Ni3Si in Pm-3m, (111) face, 6.0 Å film; RPBE; work function φ: 4.6 eV
Zr3HfSe8, substitutional chlorine impurity at the selenium site (site 2 of 6) in a sheet, 1 in 24; GGA-PBEsol (remark: doubtful); work function φ: 5.1 eV
InTe in Fm-3m, (001) surface, 12.6 Å film; rVV10; work function φ: 4.7 eV
Zr2Sn2S5Se3 in Pm, freestanding sheet, 2 layers; DFT-LDA (remark: doubtful); work function φ: 6.2 eV
PtCu4 in Immm, (001) face, 6.5 Å film; GGA-PBEsol; work function φ: 4.6 eV
PdNi in Pmmn, (001) surface, 5.4 Å film; GGA-PBE; work function φ: 4.7 eV
TaP in I4_1md, (110) face, 3.5 Å film; r²SCAN; work function φ: 4.3 eV
TaS2, neutral S vacancy in a sheet, 36-atom cell; rev-vdW-DF2 (remark: doubtful); work function φ: 5.2 eV
B2 AgCd, (110) face, 14.1 Å film; PW91; work function φ: 4.1 eV
PdNiAu2 in P4/mmm, (110) face, 4.1 Å film; RPBE; work function φ: 4.9 eV
TiMo in C2/m, (110) face, 9.8 Å film; GGA-PBE; work function φ: 3.7 eV
C in R-3m, sheet, 2 layers; GGA-PBE; work function φ: 4.5 eV; vs experiment: C (graphene monolayer, P63/mmc): work function = 4.4 eV (monolayer, UPS)
Ni2In3, (0001) film, about 10 Å thick, with Au for the outermost In; GGA-PBE; work function φ: 4.6 eV
3R-NbSe2 in R3m, freestanding sheet, 3 layers; DFT-LDA; work function φ: 6.0 eV; vs experiment: NbSe2 (P63/mmc): work function = 5.9 eV
Y2Sc2InN5 in C2/m, (100) face, 14.4 Å film; GGA-PBE; work function φ: 3.1 eV
HfTa2C3 in P-3m1, (10-10) face, 11.0 Å film; GGA-PBE; work function φ: 4.6 eV